DFT results

Calculations on MnVB₂O₆ [P1̄, no. 2] with r²SCAN+rVV10 yield a calculated smallest valence-to-conduction band separation at the same k-point of 0.51 eV.

In experiments on TlTe (tetragonal, I4/mcm), the density is 8.42 g/cm³. Calculations on TlTe (thallium telluride) [I4/mcm, no. 140] with hybrid DFT (HSE06) yield a calculated smallest valence-to-conduction band separation at the same k-point of 0.87 eV and a density of 8.02 g/cm3.

With hybrid DFT (HSE06), we obtain for AlYSiSe [P3m1, no. 156] a calculated smallest valence-to-conduction band separation at the same k-point of 1.42 eV and a density of 3.88 g/cm3.

Measurements on RbI (rocksalt, Fm-3m) find a band gap of 6.1 eV. Calculations on RbI [I4/m] with hybrid DFT (HSE06) yield a calculated smallest valence-to-conduction band separation at the same k-point of 4.67 eV.

Calculations on Cs₂LiLuSb₂ (cesium lithium lutetium antimonide) [P4̄m2, no. 115] with hybrid DFT (HSE06) yield a calculated smallest valence-to-conduction band separation at the same k-point of 2.04 eV.

With hybrid DFT (HSE06), we obtain for ZnPdF₆ (zinc palladium fluoride) [R3̄, no. 148] a calculated smallest valence-to-conduction band separation at the same k-point of 3.87 eV.

With hybrid DFT (HSE06), we obtain for K₂S (potassium sulfide) [P6₃/mmc, no. 194] a calculated smallest valence-to-conduction band separation at the same k-point of 3.24 eV.

Calculations on RbBeNbO₄ (rubidium beryllium niobium oxide) [P6₃, no. 173] with hybrid DFT (HSE06) yield a calculated smallest valence-to-conduction band separation at the same k-point of 6.17 eV.